Simulation summary

crystal & symmetry & method & result & experiment \\
\hline
Pd$_2$HgTe & Fm$\bar{3}$m & r2SCAN+rVV10 & G 12 GPa; E 34 GPa & - \\
PON (phosphoryl nitride) & R32 & PBE & calculated density 2.33 g cm⁻³; cohesive energy 5.02 eV atom⁻¹ & - \\
Sr(PF6)2 & P-4m2 & r2SCAN+rVV10 & calculated density 3.07 g cm⁻³; E$_{hull}$ (compound itself excluded from the hull) 3 meV atom⁻¹; cohesive energy 4.46 eV atom⁻¹ & - \\
Os$_2$TiAl & Fm$\bar{3}$m & r²SCAN & computed VBM–CBM gap 0.00 eV & - \\
LiGaS$_2$ (lithium gallium disulfide) & P2$_1$2$_1$2$_1$ & r²SCAN & ΔE$_f$ -1.15 eV atom⁻¹ & - \\
CsRb$_2$Au(N$_3$)$_2$ & P4/nbm & HSE06 & computed lowest direct bandgap 3.22 eV & - \\
FeRu$_2$O$_6$ & P4$_2$/mnm & r²SCAN & computed VBM–CBM gap 0.00 eV & - \\
BiAlO3 & Cm & an optimally tuned hybrid (PBE-based, with a spin-orbit correction) & computed direct–fundamental bandgap difference (optimally tuned hybrid functional) 0.45 eV & - \\
AgBiOI$_2$ & P4/nmm & r2SCAN+rVV10 & ΔE$_f$ -0.74 eV atom⁻¹ & - \\
HgAsO$_3$ & P$\bar{3}$1m & r2SCANh & ΔE$_f$ -1.06 eV atom⁻¹ & - \\
EuHf3LaN5 & No. 160 & r²SCAN & G 140 GPa; E 340 GPa & - \\
WTcCl7 & C2/m & r2SCAN+U+rVV10 & largest atomic magnetic moment 1.88 μB; net magnetization 0.00 T & - \\
NaNi2BeAs & I4/mmm & r2SCAN+rVV10 & largest atomic magnetic moment 0.27 μB; net magnetization 0.00 T; magnitude of the spin polarization at the Fermi level 0.0 %; FM stabilisation energy against the most favourable competing order -4 meV per magnetic atom & - \\
Sr2IrSi3 & P6/mmm & r²SCAN & calculated density 5.42 g cm⁻³; E$_{hull}$ (compound itself excluded from the hull) 47 meV atom⁻¹; cohesive energy 4.76 eV atom⁻¹; N(E$_F$) 0.62 per eV per atom & - \\
Bi$_2$O$_2$(SeO$_3$) & Cmc2$_1$ & HSE06 & computed VBM–CBM gap 4.07 eV & - \\
Sc$_2$Rh$_5$B$_2$ & Pbam & r²SCAN & calculated density 8.29 g cm⁻³; E$_{hull}$ (compound itself excluded from the hull) 51 meV atom⁻¹; cohesive energy 6.07 eV atom⁻¹; N(E$_F$) 0.31 per eV per atom & - \\
PaPS & I4/mmm & r2SCAN+rVV10, harmonic & lowest optical phonon frequency ω$_{opt}$(Γ) in r2SCAN (< 0 if imaginary) 84 cm^-1; r2SCAN wavenumber of the highest optical mode at Γ excluding the non-analytical term 377 cm^-1; DFT (r2SCAN) frequency of the lowest-lying period-doubling lattice mode (imaginary taken as negative) -94 cm^-1; frequency of the leading phonon instability in r²SCAN (negative, 0 if no mode is unstable) -94 cm^-1; highest phonon frequency calculated with r2SCAN 377 cm^-1 & - \\
Cs$_3$Sb$_7$ & R3 & HSEsol & cell volume per atom 49.8 Å³ per atom & - \\
NaHf$_2$N$_3$ & P$\bar{3}$m1 & PBE & computed VBM–CBM gap 1.93 eV & - \\
bct5 Si & I4/mmm & PBE & ΔE$_f$ 0.29 eV atom⁻¹ & - \\
Co$_3$CdN & Pm$\bar{3}$m & PBE & cell volume per atom 11.3 Å³ per atom & volume = 11.34 Å³/atom (diffraction) \\
KBaZn$_2$Ge$_2$ & P$\bar{3}$m1 & r²SCAN & cell volume per atom 27.6 Å³ per atom & - \\
LaIr$_2$B$_2$ & I4/mmm & r²SCAN & G 94 GPa; E 233 GPa & - \\
B2ZnZr2 & No. 187 & PBE & cell volume per atom 14.4 Å³ per atom & - \\